Calculated properties

Calculations on CdKCO3F [P-6m2] (at a pressure of 1.5 GPa) with HSE06@PBE yield a theoretical band gap of 3.87 eV. In the lab, CdKCO3F (P-6m2) at ambient pressure shows an optical gap of 5.11 eV (powder, diffuse reflectance). With HSE12s, we obtain for Sr2OsBiO6 [R-3] a theoretical band gap of 1.99 eV. Calculations on PbSrK2I6 [Fm-3m] (same cell size and shape as K2CaPbI6) with DD-r2SCANH yield a theoretical band gap of 4.92 eV. With DD-PBE0, we obtain for Zn5Hg2S7 [I-4m2] (under biaxial strain of -3% in the (001) plane, other dimensions fixed) a theoretical band gap of 1.88 eV. With HSE, we obtain for Cu2CrBr6 [R3] a theoretical band gap of 0.00 eV. Calculations on Ta2AgNaN4 [P1] (at a pressure of 8 GPa) with HSE yield a theoretical band gap of 2.42 eV. With WC, we obtain for MnPdLaGe2 [I-4m2] (uud spin arrangement) a theoretical band gap of 0.00 eV. Calculations on Co3Au3Sn2 [Pm] (+1% uniaxial strain along [010]) with PBEsol+DMFT yield a theoretical band gap of 0.00 eV. With GGA-PBEsol, we obtain for Al2Co2Ir2CuHf [P-4m2] ((001) plane strained biaxially by +3%) a theoretical band gap of 0.00 eV. Calculations on antiperovskite SnSr3O (under biaxial strain of -3% in the (001) plane, other dimensions fixed) with TPSS yield a theoretical band gap of 0.00 eV. With WC, we obtain for PtNiPd2Ge2 [P-4m2] a theoretical band gap of 0.00 eV. Calculations on C8H6I2N2 [Pca21] with r2SCAN+rVV10 yield a theoretical band gap of 2.65 eV.